Relaxed structures from a DFT study of interstitial Ru in BaTiO3 (R3m)

They can include metastable forms and reference structures, such as a clean host or a free molecule. Learned potentials proposed many of the starting structures, and made any amorphous part.

A periodic cell (Ba12O36RuTi12, charge +6, net moment 4 μB), relaxed in HSE06 with forces of up to 0.11 eV/Å left:
61
Lattice="-5.6797 6.5584 -4.6628 2.8399 8.198 4.6628 5.6797 6.5584 -4.6628" pbc="T T T"
Ba -0.013 13.1 -9.292
Ba -0.161 9.905 -6.94
O 1.413 12.231 -6.927
O -1.367 12.289 -6.888
O 0.053 14.669 -6.901
O 1.501 17.146 -6.87
Ti 0.04 13.072 -5.994
Ti 2.873 8.172 -5.299
Ba -2.811 11.472 -4.707
Ba 2.85 11.452 -4.66
Ba 0.05 16.342 -4.657
O -2.912 6.528 -4.589
O -4.238 9.011 -4.593
O -1.379 9.005 -4.633
O 4.294 9.007 -4.591
O 0.013 11.398 -4.598
O 1.511 13.913 -4.577
O -1.42 13.961 -4.553
O 1.389 18.817 -4.567
Ba -0.149 6.46 -4.477
O 2.898 6.548 -4.484
O 1.472 9.034 -4.499
O 4.414 14.425 -4.206
O 3.3 16.266 -4.236
Ti -0.101 9.819 -3.697
Ti 5.865 9.903 -3.502
Ti 2.532 14.569 -3.274
Ru 4.954 16.033 -3.13
Ba -0.042 13.076 -2.366
O 5.35 17.71 -2.382
O 2.779 3.227 -2.286
Ba -0.088 3.285 -2.332
O 1.418 5.703 -2.254
O 0.035 8.138 -2.271
Ba -2.791 8.156 -2.292
O -1.432 10.673 -2.316
O 1.672 10.76 -2.335
Ba 5.782 13.009 -2.254
O -2.85 13.091 -2.279
O 2.893 13.082 -2.261
O 1.304 15.514 -2.286
Ba 2.95 8.14 -2.23
O 4.368 10.651 -2.234
O -1.355 5.794 -2.047
O 3.995 15.456 -1.772
Ti 0.146 6.537 -1.301
Ti 3.086 11.418 -1.264
Ti -2.755 11.582 -1.33
Ti -0.188 16.394 -1.231
Ba 0.42 10.031 -0.615
O -1.448 12.291 -0.029
O 1.5 7.429 0.059
O 2.929 9.847 0.053
O 4.311 12.319 0.06
O 0.07 4.867 0.186
O 1.309 12.356 0.204
Ti 2.92 8.162 0.99
Ti -0.134 13.144 0.98
Ti 5.679 12.971 1.117
O 0.942 9.005 2.309
O 4.168 9.044 2.453

A periodic cell (Ba12O36RuTi12, charge +3, net moment 3 μB), relaxed in HSE06 with forces of up to 0.29 eV/Å left:
61
Lattice="-5.6797 6.5584 -4.6628 2.8399 8.198 4.6628 5.6797 6.5584 -4.6628" pbc="T T T"
Ba 0.012 13.052 -9.272
O 2.928 9.776 -6.888
O 1.33 12.336 -6.869
O -0.071 14.717 -6.865
O -2.831 9.864 -6.806
O -1.48 12.237 -6.789
O 1.374 17.241 -6.796
Ti 0.118 13.187 -5.858
Ru -1.445 10.637 -5.702
Ba 2.79 11.404 -4.661
O -2.835 6.571 -4.584
O -1.456 9.067 -4.595
O -0.099 11.431 -4.582
O 1.376 13.878 -4.572
O 4.157 13.9 -4.575
O 2.815 16.237 -4.569
Ba 0.003 16.387 -4.622
O 2.846 6.509 -4.519
O 1.33 9.021 -4.501
O 4.198 8.972 -4.51
O 1.382 18.851 -4.473
Ti 5.562 9.748 -3.56
Ti 2.841 14.652 -3.603
Ti 0.131 9.719 -3.364
Ba 3.271 17.754 -2.621
Ba -2.879 8.258 -2.351
Ba 0.03 3.279 -2.288
O -1.472 5.777 -2.264
O -0.084 8.205 -2.258
Ba -0.067 13.048 -2.342
Ba 5.612 13.124 -2.282
O 1.265 5.79 -2.163
Ba 2.825 8.111 -2.241
O 1.375 10.626 -2.236
O 4.161 10.642 -2.184
O -1.523 10.676 -2.203
O 2.807 13.041 -2.232
O 4.345 15.5 -2.215
O -1.41 15.61 -2.195
O 1.355 15.558 -2.225
O -2.887 13.079 -2.121
Ti -0.138 6.492 -1.257
Ti -2.865 11.457 -1.238
Ti 2.873 11.467 -1.233
Ti 0.007 16.184 -1.209
Ti 5.782 16.318 -1.214
Ba 0.022 9.792 0.005
Ba 2.867 14.75 -0.02
O -0.2 4.895 0.105
O 2.808 9.866 0.14
O -1.317 12.33 0.088
O 1.408 12.343 0.099
O 4.277 12.302 0.104
O 1.266 2.516 0.171
O 4.15 7.432 0.161
O 1.367 7.529 0.173
Ba 2.287 5.214 0.386
Ti 5.682 13.085 1.038
Ti 2.838 8.284 1.09
Ti 0.09 13.073 1.058
O 1.431 9.032 2.516

A periodic cell (Ba12O36RuTi12, charge +6, net moment 2 μB), relaxed in DD-RSH-CAM with forces of up to 0.25 eV/Å left:
61
Lattice="-5.6797 6.5584 -4.6628 2.8399 8.198 4.6628 5.6797 6.5584 -4.6628" pbc="T T T"
Ba -0.209 9.933 -6.933
O 1.427 12.202 -6.926
O -1.357 12.313 -6.876
O 0.073 14.659 -6.923
O 1.511 17.13 -6.877
Ti 0.042 13.088 -5.996
Ti 2.898 8.131 -5.316
Ba -2.777 11.461 -4.704
Ba 2.874 11.468 -4.652
Ba 0.059 16.385 -4.672
Ba 5.643 6.539 -4.641
O -2.947 6.551 -4.589
O -4.235 9.006 -4.6
O -1.354 9 -4.615
O 4.291 9.005 -4.632
O 1.482 9.052 -4.577
O 0.026 11.387 -4.566
O 1.507 13.911 -4.616
O -1.347 13.971 -4.572
O 2.877 6.562 -4.455
Ba -0.19 6.447 -4.428
O 4.646 14.41 -4.137
O 3.141 16.305 -4.111
Ti -0.06 9.796 -3.698
Ti 5.891 9.903 -3.499
Ti 2.453 14.606 -3.303
Ru 4.777 15.915 -3.136
O 5.228 17.598 -2.63
Ba -0.036 13.03 -2.374
O 2.76 3.213 -2.285
Ba -0.084 3.314 -2.34
Ba -2.757 8.159 -2.286
O 0.094 8.158 -2.258
O -1.427 10.65 -2.276
O 4.387 10.656 -2.253
O 1.702 10.768 -2.307
Ba 5.837 12.988 -2.25
O -2.822 13.061 -2.305
O 2.906 13.095 -2.303
O 1.237 15.458 -2.281
O 1.437 5.706 -2.244
Ba 2.963 8.172 -2.24
O -1.301 5.86 -1.954
O 3.925 15.417 -1.749
Ti 0.199 6.569 -1.258
Ti 3.115 11.446 -1.303
Ti -2.736 11.566 -1.338
Ti -0.221 16.387 -1.226
Ba 0.453 10.041 -0.552
O -1.485 12.337 -0.076
O 1.596 7.427 0.05
O 2.966 9.845 0.056
O 4.294 12.336 0.054
O 7.032 12.304 0.113
O 0.12 4.851 0.193
O 1.262 12.393 0.259
Ti -0.22 13.165 0.945
Ti 2.992 8.166 0.966
Ti 5.649 12.985 1.127
O 0.819 8.996 2.349
O 4.144 9.042 2.456

A periodic cell (Ba12O36RuTi12, charge +3, net moment 3 μB), relaxed in DD-RSH-CAM with forces of up to 0.14 eV/Å left:
61
Lattice="-5.6797 6.5584 -4.6628 2.8399 8.198 4.6628 5.6797 6.5584 -4.6628" pbc="T T T"
Ba 0.027 13.061 -9.279
O 2.933 9.763 -6.88
O 1.319 12.347 -6.866
O -2.814 9.854 -6.806
O -1.477 12.226 -6.781
O 1.386 17.249 -6.786
Ti 0.113 13.19 -5.863
Ru -1.446 10.633 -5.695
Ba 2.784 11.404 -4.673
O -2.825 6.567 -4.597
O -1.454 9.063 -4.603
O -0.104 11.418 -4.579
O 1.375 13.881 -4.575
O 4.154 13.899 -4.577
O 2.813 16.221 -4.558
Ba -0.003 16.391 -4.636
O 2.865 6.494 -4.515
O 1.323 9.022 -4.482
O 4.193 8.97 -4.503
O 1.393 18.85 -4.479
Ti 5.547 9.758 -3.562
Ti 2.829 14.641 -3.61
Ti 0.127 9.715 -3.359
Ba 3.287 17.749 -2.628
Ba -2.889 8.265 -2.366
Ba 0.035 3.286 -2.282
O -1.484 5.777 -2.272
O -0.097 8.205 -2.25
Ba -0.078 13.038 -2.348
Ba 5.603 13.127 -2.289
Ba 2.814 8.102 -2.241
O 5.6 8.154 -2.198
O 1.371 10.623 -2.234
O 4.15 10.641 -2.184
O -1.522 10.671 -2.192
O 2.805 13.032 -2.234
O 1.358 15.545 -2.23
O 4.371 15.508 -2.198
O -1.394 15.614 -2.201
O 1.242 5.799 -2.144
O -2.882 13.07 -2.12
Ti -0.169 6.503 -1.27
Ti -2.865 11.463 -1.24
Ti 2.861 11.461 -1.237
Ti 0.019 16.179 -1.223
Ti 5.807 16.325 -1.217
Ba 0.021 9.796 0.013
Ba 2.889 14.746 -0.02
O -0.214 4.891 0.113
O 2.811 9.874 0.137
O -1.304 12.339 0.097
O 1.41 12.348 0.099
O 4.293 12.301 0.106
O 1.247 2.523 0.186
O 4.147 7.44 0.165
O 1.379 7.544 0.187
Ba 2.263 5.22 0.386
Ti 0.1 13.091 1.046
Ti 5.697 13.08 1.027
Ti 2.837 8.298 1.088
O 1.449 9.032 2.518

A periodic cell (Ba12O36RuTi12, charge +1, atomic moments summing to 1 μB), relaxed in r2SCAN with forces of up to 0.17 eV/Å left:
61
Lattice="-5.6797 6.5584 -4.6628 2.8399 8.198 4.6628 5.6797 6.5584 -4.6628" pbc="T T T"
O -1.324 12.321 -6.965
O 2.857 9.87 -6.89
O 1.44 12.349 -6.924
O 0.012 14.764 -6.938
O 1.416 17.162 -6.884
Ti 0.089 13.13 -5.92
Ba -2.472 11.257 -4.945
O -2.845 6.553 -4.606
Ba -0.038 6.573 -4.629
Ba 5.663 6.571 -4.645
O -1.312 8.988 -4.584
O 4.308 9.066 -4.565
O 0.089 11.456 -4.597
Ba 2.875 11.501 -4.625
O 1.407 13.983 -4.626
O 4.196 13.994 -4.552
O 2.816 16.419 -4.596
O 2.82 6.569 -4.53
O 1.46 9.05 -4.544
Ti 2.773 14.751 -3.579
Ti 0.087 9.794 -3.546
Ti 5.724 9.793 -3.548
Ba 2.876 18.022 -2.356
Ba 0.016 3.285 -2.315
Ba -2.793 8.212 -2.343
Ba 2.874 8.171 -2.3
O -1.459 10.694 -2.256
Ba 0.017 13.078 -2.341
O 2.728 13.163 -2.266
O -1.404 15.606 -2.271
O 1.373 15.587 -2.279
O 0.03 17.978 -2.311
O -1.371 5.773 -2.242
O 1.424 5.756 -2.204
O 0.021 8.191 -2.247
O 1.417 10.653 -2.227
O 4.204 10.723 -2.218
O -2.724 13.206 -2.174
O 4.245 15.7 -2.205
Ba 5.239 13.345 -2.053
Ti -0.005 16.317 -1.263
Ti 0.026 6.551 -1.246
Ti 2.793 11.368 -1.165
Ti -2.806 11.451 -1.196
Ti 5.704 16.463 -1.219
Ba -0.018 9.815 0.038
Ba 5.657 9.864 -0.001
O 7.045 12.345 0.035
O 1.418 2.502 0.067
O 0.002 4.953 0.111
O 1.409 7.441 0.071
O 4.216 7.397 0.078
O 2.819 9.863 0.073
O -1.399 12.303 0.106
O 1.376 12.317 0.096
O 4.24 12.339 0.135
Ti 0.005 13.106 1.088
Ti 5.694 13.11 1.095
Ti 2.878 8.137 1.151
Ru 1.516 5.771 1.309
O 1.368 9.048 2.436
